| Compound | Symmetry | Case | Functional | Result | lab value |
|---|---|---|---|---|---|
| magnesium germanium nitride | R3m | - | DFT (PBE) | softest optical mode frequency at q = 0 (negative if unstable) 152.5 cm⁻¹ | - |
| NbTaC2 | P4/nmm | - | DFT (PBEsol) | second-order elastic constant C33 742.9 GPa; second-order elastic constant C44 175.6 GPa; isotropic Poisson ratio (VRH) 0.231; longitudinal sound velocity v_l (polycrystalline) 7.440 km/s; polycrystalline transverse sound velocity 4.399 km/s; Debye temperature (elastic) 652.9 K | - |
| zinc-blende ZnS | F-43m | +3% uniaxial strain along [001] | TASK | computed minimum direct energy gap 3.796 eV | unstrained ZnS (sphalerite, F-43m): band gap = 3.54 eV (298 K) |
| B2 ruthenium monoaluminide | Pm-3m | at 12 GPa | PET-OMAD-S (machine-learned potential) | G_VRH 117.3 GPa; VRH-averaged elastic modulus E 305.6 GPa; second-order elastic constant C11 369.8 GPa; second-order elastic constant C12 202.2 GPa; second-order elastic constant C44 147.0 GPa; isotropic Poisson ratio (VRH) 0.303 | RuAl (Pm-3m) at ambient pressure: shear modulus = 106 GPa (polycrystal, experimental column of Table 8), Young's modulus = 267 GPa, Poisson's ratio = 0.28 (polycrystal, experimental column of Table 8) |